DFT results

Q: What does r²SCAN+SOC give for FeB-type HfSi?
A: The V/N is 16.9 Å3/atom.
When it is measured, the volume is 16.97 Å³/atom (diffraction).